{"compound": "cubic Sc3BSn", "space_group": "Pm-3m, No. 221", "method": "B3PW91", "calculated band-gap energy [eV]": 0.0}
{"compound": "sphalerite zinc selenide", "method": "HSEsol", "calculated minimum direct energy gap [eV]": 2.383, "measured": "band gap 2.7 eV (p-type)"}
{"compound": "hexagonal close-packed rhenium", "system": "under biaxial strain of -3% in the (10-10) plane", "method": "GGA-PBEsol", "lattice parameter c [angstrom]": 4.309, "ρ [g/cm³]": 21.99, "mean NN distance [angstrom]": 2.668, "shortest Re nearest-neighbour distance [angstrom]": 2.668, "longest Re bond length in the first coordination shell [angstrom]": 2.786, "out-of-plane strain normal to (10-10) [%]": 2.681, "measured": "unstrained Re (hcp, P63/mmc): a = 2.76, c = 4.46 Å (298 K), density 21 g/cm³ (293 K)"}
{"compound": "tetragonal ZrPd2Si2", "space_group": "I4/mmm, No. 139", "method": "DFT-LDA", "minimum optical phonon frequency ω_min at the Γ point (imaginary modes negative) [cm^-1]": 76.80}
{"compound": "trigonal AgCuAl", "space_group": "P3m1, No. 156", "method": "EAM (force field)", "remark": "without LO-TO splitting", "highest-frequency Γ mode without LO–TO splitting [cm^-1]": 260}
{"compound": "tetragonal TaAl", "space_group": "P4/mmm, No. 123", "method": "vdW-DF", "mean density of states in a window of roughly ±0.2 eV centred on EF [states/eV per atom]": 0.373, "avg. Fermi velocity vF [10⁵ m/s]": 5.247}
{"compound": "trigonal CdZn2Sb2", "space_group": "P-3m1, No. 164", "method": "LAK", "mean density of states in a window of roughly ±0.2 eV centred on EF [states/eV per atom]": 0.222}
{"compound": "tetragonal HfTiNbN3", "space_group": "I4mm, No. 107", "method": "MACE-MPA-0 (machine-learned potential)", "bulk elastic modulus [GPa]": 269}
{"compound": "trigonal TiWSi", "space_group": "P3m1, No. 156", "method": "DFT-LDA", "mean density of states in a window of roughly ±0.2 eV centred on EF [states/eV per atom]": 0.600, "avg. Fermi velocity vF [10⁵ m/s]": 2.257}
{"compound": "trigonal Sn3STe2", "space_group": "P-3m1, No. 164", "method": "GGA-PBE", "formation energy [eV per atom]": -0.3}
{"compound": "tetragonal WIr2Ti", "space_group": "P4/mmm, No. 123", "method": "DFT-LDA", "mean density of states in a window of roughly ±0.2 eV centred on EF [states/eV per atom]": 0.844, "avg. Fermi velocity vF [10⁵ m/s]": 4.182}
{"compound": "BeCdSSe", "space_group": "P3m1", "system": "-3.6% biaxial strain in the (0001) plane", "method": "PET-OMat-S (machine-learned potential)", "average volume per atom [A^3/atom]": 20}
{"compound": "trigonal AlBPSb", "space_group": "P3m1, No. 156", "method": "RPBE", "effective mass of electrons [m_e]": 0.27}
{"compound": "trigonal HfWN", "space_group": "P3m1, No. 156", "system": "at the lattice parameters of HfWC", "method": "GGA-PBEsol", "mean density of states in a window of roughly ±0.2 eV centred on EF [states/eV per atom]": 0.368, "avg. Fermi velocity vF [10⁵ m/s]": 5.901, "unscreened plasma energy averaged over polarisation directions [eV]": 5.197, "ab-plane unscreened plasma frequency [eV]": 4.903, "intraband plasma frequency ωp (E ∥ c) [eV]": 5.740, "orientation-averaged ρλ product [10⁻¹⁶ Ω m²]": 11.74}
{"compound": "half-Heusler lithium zinc arsenide", "system": "P = 4 GPa", "method": "PET-MAD-S 1.6+D3(BJ) (machine-learned potential)", "directionally averaged lattice thermal conductivity κL at 300 K [W/m·K]": 11.76, "κl,avg (300 K, no isotope scattering) [W/m·K]": 12.08}
{"compound": "orthorhombic CaGa", "space_group": "Cmcm, No. 63", "method": "GGA-PBE", "average volume per atom [A^3/atom]": 26}
{"compound": "CsCl-type BeNi", "method": "GGA-PBEsol", "bulk elastic modulus [GPa]": 197}
{"compound": "tetragonal TaTiNbN3", "space_group": "I4mm, No. 107", "system": "at the lattice parameters of HfTiNbN3", "method": "GGA-PBEsol", "calculated band-gap energy [eV]": 0.0}
{"compound": "Pt3Cu", "space_group": "Pm-3m", "system": "on the lattice of Au3Cu", "method": "GGA-PBE", "avg. Fermi velocity vF [10⁵ m/s]": 3.306}
{"compound": "Al3AsSb2", "space_group": "I-4m2", "method": "GGA-PBEsol", "effective mass of electrons [m_e]": 0.13}
{"compound": "wurtzite germanium carbide", "system": "under biaxial strain of +2% in the (0001) plane", "method": "PET-OMAD-S+D3(BJ) (machine-learned potential)", "strain energy per atom [meV per atom]": 13.86, "mean biaxial stress (tension positive) [GPa]": 9.142}
{"compound": "hexagonal Ir3Cu", "space_group": "P-6m2, No. 187", "method": "PET-OMAD-S (machine-learned potential)", "bulk elastic modulus [GPa]": 305}
{"compound": "CaF2", "space_group": "Fm-3m", "system": "-1% biaxial strain in the (001) plane", "method": "GGA-PBE", "directional harmonic mean hole mass ⟨1/mh*⟩⁻¹ [m_e]": 1.997, "strain energy per atom [meV per atom]": 1.568, "mean biaxial stress (tension positive) [GPa]": -1.789}
{"compound": "B2 RhY", "space_group": "Pm-3m, No. 221", "method": "revPBE", "average volume per atom [A^3/atom]": 21, "measured": "volume 19.77 Å³/atom (diffraction)"}